[r2SCAN+D3(BJ)-ATM] LuCuO2 (space group P63/mmc), -1% biaxial strain in the (10-10) plane: lowest ω_opt(Γ) (< 0 if imaginary) = 23.44 cm-1, mean clamped-ion dielectric constant = 4.848, directionally averaged long-wavelength refractive index = 2.202
[PET-OMAD-S (machine-learned potential)] Pd2AuZn3 (space group P4/mmm), +1.5% biaxial strain in the (001) plane, other dimensions held: lowest ω_opt(Γ) (< 0 if imaginary) = 56.41 cm-1
[DFT (LDA)] ordered Cd0.5Mg0.5S0.5Te0.5 (space group Pmm2), -2.25% biaxial strain in the (100) plane, other dimensions held: energy relative to the unstrained structure = 10.32 meV atom⁻¹, mean in-plane stress (negative in compression) = -2.744 GPa
[r2SCAN+SOC] In4AlGaP4Sb2 (space group P1): effective mass of electrons = 0.07 m0
[DFT-HSE06] Hf4AsGaN2 (space group P-6m2): calculated E_g = 0.00 eV
[DFT-PBEsol] MoCr7 (space group I4/mmm), +1% biaxial strain in the (001) plane: density of states within about 0.2 eV of the Fermi energy = 0.735 states/eV per atom, energy relative to the unstrained structure = 4.168 meV atom⁻¹, mean in-plane stress (negative in compression) = 5.554 GPa
[rVV10] fluorite-type cobalt disilicide (space group Fm-3m): density of states within about 0.2 eV of the Fermi energy = 0.363 states/eV per atom, mean Fermi velocity ⟨v_F⟩ = 7.220 10⁵ m/s
[DFT-PBEsol] Cd3Mg2Te5 (space group Imm2) (remark: without LO-TO splitting): highest optical phonon frequency at Γ = 261 cm-1
[rVV10] TiTe2 (space group P63mc), +4.5% biaxial strain in the (0001) plane: cell volume per atom = 30.0 Å3/atom; vs experiment: unstrained TiTe2 (P-3m1): volume = 26.76 Å³/atom (diffraction)
[DFT (LDA)] TiTaPdAl3 (space group Amm2): density of states within about 0.2 eV of the Fermi energy = 0.461 states/eV per atom
[DFT (LDA)] Rb2HI (space group P4/mmm): calculated E_g = 2.76 eV
[PET-MAD-S 1.6 (machine-learned potential)] Sc3Zn2Al (space group P-3m1): VRH shear modulus G = 44.73 GPa, Hill-averaged Young's modulus = 111.5 GPa, stiffness matrix element C11 = 148.4 GPa, stiffness matrix element C12 = 43.94 GPa, stiffness matrix element C13 = 26.46 GPa, stiffness matrix element C33 = 167.8 GPa